Calculated properties

- cubic perovskite yttrium orthoaluminate (Pm-3m): LDA cell volume per atom 10 Å³ per atom [lab value: YAlO3 (P63/mmc): volume = 12.34 Å³/atom (diffraction)]
- tetragonal Sr2ZrSnO6 (P4/mcc): HSE06@PBE theoretical band gap Eg 5.3 eV
- orthorhombic SrSnO3 (strontium stannate) (Imma): rigid-ion Morse (force field) E − E(Pm-3m) -3.84 meV atom⁻¹
- trigonal HfPtS2Se2 (P-3m1): GGA-PBE (remark: doubtful: it includes the strain energy of another functional's geometry) formation energy from the elements -1.0 eV per atom
- orthorhombic Ca2FeTl2O6 (Cmce): r²SCAN largest on-site spin moment 3.900 μ_B
- trigonal Sn2ZrS5Se (P3m1): rev-vdW-DF2 formation energy from the elements -0.9 eV per atom
- diamond-cubic germanium, at 8 GPa: GGA-PBEsol theoretical minimum direct energy gap 0.795 eV
- hexagonal CaGa2 (P6/mmm): GGA-PBE density of electronic states g(E) within roughly 0.2 eV on either side of the Fermi level 0.437 states/eV per atom, average electron speed at the Fermi level 7.100 10⁵ m/s
- hexagonal Hf3C2 (P6_3/mmc): r²SCAN cell volume per atom 15 Å³ per atom
- cubic ScAg2In (Fm-3m): GGA-PBE crystallographic density Dx 7.924 g/cm^3, average distance from each atom to its closest neighbor 2.946 angstrom, a-axis lattice constant 6.802 angstrom, average distance from the In site to its 8 nearest neighbors 2.946 angstrom [lab value: a = 6.72 Å (diffraction)]
- hexagonal TaNbN2 (P-6m2): TPSS (remark: doubtful) density of electronic states g(E) within roughly 0.2 eV on either side of the Fermi level 0.063 states/eV per atom
- 1T-hafnium disulfide (P-3m1): HSE theoretical band gap Eg 1.6 eV [lab value: band gap = 1.96 eV (n-type)]